r²SCAN predicts that Re2IrNi3Ga2 (P-4m2, no. 115) has a formation energy per atom of 0.0 eV atom⁻¹. PET-MAD-S 1.6 (machine-learned potential) gives Tl3PoF (Pm-3m, no. 221) a formation energy per atom of -0.9 eV atom⁻¹. r²SCAN predicts that ScCd3AlO6 (R3m, no. 160) (remark: doubtful: it includes the strain energy of another functional's geometry) has a formation energy per atom of -2.2 eV atom⁻¹. PBEsol predicts that Fe8Al3 (R-3m, no. 166) (spins ferromagnetic) has a magnetic moment of 1.5 μB per atom. SCAN+rVV10 predicts that Ru2Ir9Co (P4/mmm) has a DOS within ~0.4 eV of EF of 0.886 states/eV per atom, a spin polarization around the Fermi energy of -1.73 % and a maximum site-projected spin moment of 2.034 μ_B. r²SCAN predicts that BaGe5 (P6/mmm) has a minimum optical phonon frequency ω_min at the Γ point (imaginary modes negative) of 39.34 cm-1. r²SCAN gives beta-lutetium disilicate an elastic Debye temperature θD of 473.4 K. vdW-DF-C09 gives Sn2BiTeSe3 (C2, no. 5) a DOS within ~0.4 eV of EF of 0.305 states/eV per atom. MACE-MPA-0 (machine-learned potential) gives Ag3Au3O4 (R-3m, no. 166) (+1.2% uniaxial strain along [0001]) a mean atomic volume of 18 Å3/atom. HSE06 predicts that Zn2Cd3S3Se2 (R3m, no. 160) has a formation energy per atom of -0.8 eV atom⁻¹. HSE06 predicts that TiCoNiZn (F-43m, no. 216) has a DOS within ~0.2 eV of EF of 0.647 states/eV per atom, a ⟨vF⟩ of 3.741 10⁵ m/s, a C11 of 89.07 GPa, a C12 of 233.2 GPa and a C44 of 114.5 GPa. MVS predicts that C12H24MnN6O2S4 (P21/c) has a magnetic moment of 0.1 μB per atom. PBEsol gives Ba2ZnMoO6 (Fm-3m, no. 225) a mean atomic volume of 13 Å3/atom. PBEsol gives Ge3Sn4C3 (R3m, no. 160) a formation energy per atom of 0.6 eV atom⁻¹. PBEsol predicts that Ca2CoO3 (C2/m, no. 12) (remark: not the ground state; doubtful) has a ⟨dNN⟩ of 2.204 angstrom. HSE06 gives K2BaTa2O7 (I4/mmm) an electron effective mass m* of 0.45 mₑ. HSE06 gives CdGe2Br6 (C2/m, no. 12) (on the lattice of PbGe2Br6) an electron effective mass m* of 0.52 mₑ. PBEsol gives Ga5P3As2 (C2) (-2% biaxial strain in the (010) plane) a hole conductivity effective mass (directional harmonic mean) of 0.169 mₑ, an energy relative to the unstrained structure of 7.448 meV atom⁻¹ and a half-trace of the in-plane stress tensor (compression negative) of -2.795 GPa. PET-OMat-S (machine-learned potential) predicts that Ni3PdInBi (P-6m2, no. 187) has a mean atomic volume of 16 Å3/atom. PBEsol gives Ru3GaC (Pm-3m, no. 221) a compression modulus of 276 GPa. MACE-MPA-0 (machine-learned potential) predicts that Rb2SrSn2Se4 (C2/m, no. 12) has a mean atomic volume of 34 Å3/atom. MACE-MPA-0 (machine-learned potential) gives CsTcF6 (R-3m, no. 166) a compression modulus of 16 GPa. PET-OMat-S (machine-learned potential) gives CsRbK4Br6 (C2/m, no. 12) a mean atomic volume of 41 Å3/atom. r²SCAN predicts that Ga4AlAsBi4 (Imm2, no. 44) has a mean atomic volume of 30 Å3/atom. PET-OMat-S (machine-learned potential) gives MgHg7S4Se4 (P3m1, no. 156) a C44 of 13.39 GPa, a Poisson's ratio (Voigt–Reuss–Hill average) of 0.348, an aggregate compressional wave velocity VP of 3.070 km/s, a transverse sound velocity vt of the polycrystalline aggregate of 1.482 km/s and an elastic Debye temperature θD of 162.6 K. r²SCAN predicts that calcium metaniobate (CaNb2O6) (P4/mmm, no. 123) has a formation energy per atom of -3.1 eV atom⁻¹. In the lab, CaNb2O6 (Pbcn) shows a formation enthalpy of -2664 kJ/mol (powder, 298.15 K). OFR2 predicts that OsRuRh8 (P2/m, no. 10) (-3% biaxial strain in the (100) plane) (remark: doubtful: the average over energy may be far from the value at the Fermi level itself, and can even change the other way) has a DOS within ~0.2 eV of EF of 1.115 states/eV per atom. MACE-MPA-0 (machine-learned potential) gives Hf2Zr4CoSn2 (Amm2, no. 38) a minimum optical phonon frequency ω_min at the Γ point (imaginary modes negative) of 69.78 cm-1. PBEsol predicts that MnSbS2Br (C2/m, no. 12) (-1% biaxial strain in the (001) plane) (remark: doubtful: the gap is so narrow that the bands may be inverted) has a hole conductivity effective mass (directional harmonic mean) of 0.699 mₑ. PBEsol gives Se (Pm-3m) (at 1.5 GPa) a DOS within ~0.2 eV of EF of 0.468 states/eV per atom and a ⟨vF⟩ of 16.69 10⁵ m/s. SCAN gives BaSrTl2I6 (R3) a calculated band-gap energy of 3.8 eV. MACE-MPA-0 (machine-learned potential) predicts that NiCoSi (P4/nmm, no. 129) has a C44 of 16.58 GPa, a Poisson's ratio (Voigt–Reuss–Hill average) of 0.402, an aggregate compressional wave velocity VP of 5.800 km/s, a transverse sound velocity vt of the polycrystalline aggregate of 2.350 km/s and an elastic Debye temperature θD of 350.4 K.